{"compound": "FeB-type HfSi (001) surface", "system": "13.0 Å film", "method": "PW91", "remark": "doubtful: it includes the strain energy of another functional's geometry", "γ_surf [J m⁻²]": 2.3}
{"compound": "HfZrMo2Si2", "space_group": "Pmc21", "method": "LAK", "density of states within about 0.4 eV of the Fermi energy [states/eV per atom]": 0.398}
{"compound": "monoclinic TiMo2S4", "space_group": "C2/m, No. 12", "method": "PET-OMAD-S (machine-learned potential)", "cell volume per atom [Å³ per atom]": 16}
{"compound": "scheelite-type ZrSiO4", "system": "V(Zr)^× defect, 24-atom cell", "method": "LDA", "total magnetization of the cell [μ_B]": 4, "largest on-site spin moment [μ_B]": 0.890}
{"compound": "Cu2Bi2Al2S3Cl8", "space_group": "P63/m", "system": "sheet, 1 layer", "method": "PBE+D3(BJ)", "cleavage energy E_cl [J m⁻²]": 0.2}
{"compound": "cubic Ag2O", "space_group": "Pn-3m", "method": "MACE-MPA-0+D3(BJ) (machine-learned potential)", "formation enthalpy [eV atom⁻¹]": -0.1, "measured": "formation enthalpy -31 kJ/mol, or -0.107 eV/atom (298 K, Kubaschewski thermochemical tables)"}
{"compound": "Fe2B", "space_group": "I4/mcm", "method": "GGA-PBEsol", "density of states within about 0.2 eV of the Fermi energy [states/eV per atom]": 0.836, "DOS spin polarization near E_F [%]": -11.35, "largest on-site spin moment [μ_B]": 1.683, "measured": "ordered moment 1.9 μB (tetragonal CuAl2-type, for Fe)"}
{"compound": "orthorhombic PtAgCuZn", "space_group": "Pmm2, No. 25", "system": "V(Zn)^× defect, 32-atom cell", "method": "GGA-PBEsol", "density of states within about 0.4 eV of the Fermi energy [states/eV per atom]": 0.351}
{"compound": "trigonal NbMoSSe3", "space_group": "P3m1, No. 156", "system": "Cl(S) defect (next to 3 Nb), 1 in 6", "method": "PET-MAD-S 1.6 (machine-learned potential)", "remark": "doubtful: it includes the strain energy of another functional's geometry", "substitution energy [eV]": -0.7}
{"compound": "tetragonal Na3Cl2Br (110) surface", "space_group": "I4/mmm, No. 139", "system": "8.6 Å film", "method": "r²SCAN", "electron affinity [eV]": 1.3}
{"compound": "SnSi5C6", "space_group": "Pm", "method": "GGA-PBE", "remark": "doubtful: it includes the strain energy of another functional's geometry", "formation enthalpy [eV atom⁻¹]": 0.0}
{"compound": "tetragonal Th2Al", "space_group": "I4/mcm, No. 140", "method": "r2SCAN+SOC", "remark": "doubtful: it includes the strain energy of another functional's geometry", "formation enthalpy [eV atom⁻¹]": -0.3}
{"compound": "TiNbRu2", "space_group": "Fm-3m", "system": "(110) surface, 6.6 Å film", "method": "r²SCAN", "γ_surf [J m⁻²]": 2.3}
{"compound": "Au", "system": "(111) thin film, about 12 Å thick, with Pd for the outermost Au", "method": "LDA+SOC", "density of states within about 0.2 eV of the Fermi energy [states/eV per atom]": 0.601}
{"compound": "InGa2ScN4", "space_group": "P3m1", "system": "(11-20) surface, 6.7 Å film", "method": "GGA-PBEsol", "calculated lowest direct bandgap [eV]": 1.552}
{"compound": "Ta2Mo2Se5S3", "system": "sheet", "method": "GGA-PBEsol", "calculated bandgap energy [eV]": 0.0}
{"compound": "trigonal TaNbN", "space_group": "P3m1, No. 156", "system": "C(i)^× defect, 27-atom cell", "method": "GGA-PBE", "density of states within about 0.4 eV of the Fermi energy [states/eV per atom]": 0.445}
{"compound": "tetragonal LaMnSi", "space_group": "P4/nmm, No. 129", "system": "V(Mn)^× defect, 24-atom cell", "method": "GGA-PBEsol", "density of states within about 0.4 eV of the Fermi energy [states/eV per atom]": 0.933, "DOS spin polarization near E_F [%]": -29.21, "total magnetization of the cell [μ_B]": 11.92, "largest on-site spin moment [μ_B]": 2.246}
{"compound": "MgAl", "space_group": "Fd-3m", "system": "(001) surface, 10.6 Å film", "method": "LDA", "remark": "doubtful", "density of states within about 0.2 eV of the Fermi energy [states/eV per atom]": 0.458}
{"compound": "trigonal CuI", "space_group": "P3m1, No. 156", "system": "2D sheet, 2 layers", "method": "PBEsol+D3(BJ)", "directionally averaged hole effective mass (harmonic mean) [m_e]": 0.498}
{"compound": "rhombohedral IrCuAl4", "space_group": "R-3m, No. 166", "system": "H(i)^× defect, 24-atom cell", "method": "r²SCAN", "largest displacement of a host atom [angstrom]": 0.104}
{"compound": "YRu2Si2", "space_group": "I4/mmm", "system": "Al substituting for Si, 1 in 10", "method": "rev-vdW-DF2", "density of states within about 0.4 eV of the Fermi energy [states/eV per atom]": 0.509}
{"compound": "rutile GeO2 (001) surface", "system": "7.2 Å film", "method": "GGA-PBEsol", "remark": "doubtful", "min. internuclear distance [angstrom]": 1.807}
{"compound": "trigonal SnSi4C3Ge2", "space_group": "P3m1, No. 156", "system": "V(Ge)^× defect (3-fold site), 30-atom cell", "method": "r²SCAN", "density of states within about 0.4 eV of the Fermi energy [states/eV per atom]": 0.134}